Simulation summary

Formula  Space group  Case  Functional  Remark  Result  experimental value
(101̄1)-oriented T2-MgAl₂C₂ surface  P3̄m1  5.2 Å film  PBEsol+D3  -  ionization potential 3.65 eV  -
AgCuAl₂ intermetallic  P6̄m2  -  DFT (PBEsol)  -  elastic Debye temperature 351.6 K  -
KB₃H₃  Fm3̄m  -  PET-OMat-S (machine-learned potential)  -  formation energy -0.32 eV/atom  -
(010)-oriented tantalum pentoxide surface  Pmmn  19.5 Å film  r2SCAN meta-GGA  -  electron affinity 4.40 eV  Ta2O5 (phase not stated): electron affinity 3.3 eV
YScAl₂O₆ (yttrium scandium aluminum oxide)  R32  -  DFT (PBE)  -  mean electronic relative permittivity 4.444; long-wavelength refractive index (mean over directions) 2.108; birefringence (extraordinary less ordinary index) -0.060  -
CuAl4  -  (001) film, about 12 Å thick ({311} on the underlying cubic axes), with Mg for the outermost Al  DFT (PBE)  -  density of states within about 0.2 eV of the Fermi level 0.400 states/eV per atom  -
Cu2O  Pn-3m  Cd substituting for Cu, 1 in 16  DFT (PBE)  doubtful  net spin moment of the cell 0.000 μB; largest spin moment on one atom 0.000 μB  -
GaIn₄Sb₅ (gallium indium antimonide)  Imm2  -  r2SCAN meta-GGA  -  formation energy -0.23 eV/atom  -
MgZnO2  Cmmm  -  DFT-LDA  -  calculated smallest direct gap 2.074 eV  MgZnO2 (alloy, P63mc): band gap 4.5 eV (film)
MgScAg₂ intermetallic  P4/mmm  -  PET-MAD-S 1.6 (machine-learned potential)  -  volume 19.3 Å³/atom  -
(101̄0)-oriented alpha-scandium surface  -  14.4 Å film  DFT (PBE)  -  density of states within about 0.2 eV of the Fermi level 1.990 states/eV per atom  -
B1 lithium chloride  -  -  r2SCAN meta-GGA  -  density 2.156 g/cm³  density 2.06 g/cm³
(010)-oriented TaAsP surface  C2/m  6.7 Å film  DFT (PBEsol)  -  work function 4.67 eV  -
Ga₄Te₃S  Cm  -  DFT-LDA  -  volume 26.6 Å³/atom  -
β-Ge3N4  P63/m  O substituting for N (site 2 of 2), 1 in 16  DFT (PBEsol)  -  lattice constant a 8.120 Å; lattice constant c 3.100 Å; mean distance from the doped site to its 3 nearest neighbours 1.929 Å; change in volume per atom 2.092 %  -
Li₂CuAgGa₄S₈  Amm2  -  SevenNet-0 (machine-learned potential)  -  bulk modulus 51 GPa  -